UCu2Ge2 (I4/mmm): theory against experiment

Net moment: experiment: 0.348 μB (saturation moment per atom, single crystal, 2 K, SQUID magnetometry); 0.176 μB (saturation moment per atom) | calculated: r²SCAN 0 μB/atom; r2SCAN+SOC 0.522 μB/atom; optB86b-vdW 0.498 μB/atom; HSE12 0.561 μB/atom; PBEsol 0.501 μB/atom; BEEF-vdW 0.535 μB/atom; PBEsol+SOC 0.431 μB/atom; HSE06 0.545 μB/atom; PBE 0.528 μB/atom; LDA 0.489 μB/atom
Lattice constant c: experiment: 10.229 Å (polycrystal, X-ray powder diffraction); 10.207 Å (ThCr2Si2 type) | calculated: PBEsol 10.28 Å
Lattice constant a: experiment: 4.063 Å (ThCr2Si2 type); 4.058 Å (ThCr2Si2 type) | calculated: PBEsol 3.972 Å
Band gap: experiment: 0 eV (ThCr2Si2 type, a metal, no gap) | calculated: r2SCAN+SOC 0.00 eV; PBEsol+SOC 0.00 eV; HSE06 0.00 eV; PBE 0.00 eV; HSE12 0.00 eV; r²SCAN 0.00 eV; PBEsol 0.00 eV; LDA 0.00 eV; BEEF-vdW 0.00 eV; optB86b-vdW 0.00 eV